DFT results

formula	space group	case	method	remark	atomic volume [Å³/atom]	expt.
NaMgVO4	Cmcm	-	PBE+U	-	12	-
Al2AsSb	R3m	-	PET-MAD-S 1.6 (machine-learned potential)	-	26	-
AuAgPdSn	P3m1	-	PBE	-	22	-
Zr2Ag	I4/mmm	-	EAM (force field)	doubtful: it relaxed to a cell whose proportions differ from the given one's by over 8%	21	volume 21.08 Å³/atom (diffraction)
ordered Sc0.625In0.375N	Pmm2	+2.4% uniaxial strain along [010]	PBE	-	12	-
IrAl2	P4/mmm	-	PBE	-	17	-
ScInGa2O6	R3	+1.5% biaxial strain in the (0001) plane	MACE-MPA-0 (machine-learned potential)	-	11	-
ZrPtS4	P2/m	+1% uniaxial strain along [001]	PBE+D3(BJ)	-	20	-